DFT results

ZrTi₄N₅ [I4/m], neutral O at an interstitial site, supercell size: 30 atoms by DFT-LDA → density of states within about 0.4 eV of the Fermi level 0.375 states/eV per atom
beta-NaFeO2-type LiGaS₂(010) surface, film 7.9 angstroms in thickness by HSE06@PBE → electron affinity 3.09 eV
Bi₄Se₅Te [C2/m] by HSE06 hybrid DFT → calculated band gap 0.68 eV
HfTiPtSe₆ [P3m1], neutral antisite Pt on the Ti sublattice, 36-atom cell, μi = μi(pure element) by MACE-MPA-0 (machine-learned potential) (remark: doubtful: it includes the strain energy of another functional's geometry) → formation energy 2.76 eV
wurtzite AlP(101̄0) surface, film 10.0 angstroms in thickness by DFT-LDA → calculated smallest direct gap 1.830 eV [experiment: bulk AlP (zincblende, F-43m): smallest direct gap = 3.63 eV (4 K, optical)]
Ti2MoNi [Fm-3m], neutral Ti-on-Ni antisite, 32-atom cell, from the pure elements by MACE-MPA-0 (machine-learned potential) → formation energy 1.13 eV
Cu(111) surface, film 8.4 angstroms in thickness by DFT (PBE) → work function 4.75 eV [experiment: work function = 4.9 eV (fcc, (111) face, STM local work function spectroscopy)]
Mg₆AgIn [P4/mmm] by DFT (PBE) → volume 21.6 Å³/atom
Ca3GeO [Imma], Bi substituting for Ge, 1 in 6 by DFT (PBEsol) → substitution energy -0.14 eV
ZrSiC₂ [R3m], Si-site In, substitution level 1/7 by DFT (PBEsol) (remark: doubtful) → net spin moment of the cell 0.153 μB, largest spin moment on one atom 0.007 μB
β-FeB(001) surface [Pnma], film 4.0 angstroms in thickness by DFT (PBE) → surface energy 2.69 J/m2
LaCu₂Ge₂ [I4/mmm], neutral H at an interstitial site, supercell size: 25 atoms by r2SCAN meta-GGA → density of states within about 0.4 eV of the Fermi level 0.229 states/eV per atom
TiAl [P-6m2], (11-20) surface, 7.1 Å film by DFT (PBE) → work function 3.45 eV
brucite-type H₂NiO₂, Ni-site Cr, substitution level 1/9 by rev-vdW-DF2 → calculated widest gap near the Fermi level 0.866 eV, calculated gap between filled and empty levels 0.000 eV [experiment: H2NiO2 (P-3m1): optical gap = 3.7 eV (approximate, p-type, discharged electrode material, optical absorption)]
Bi₂SeSI₂ [Pmc2₁] by DFT (PBEsol) → formation energy -0.53 eV/atom
AgAu₇ [Fm3̄m] by RPBE → density of states within about 0.4 eV of the Fermi level 0.290 states/eV per atom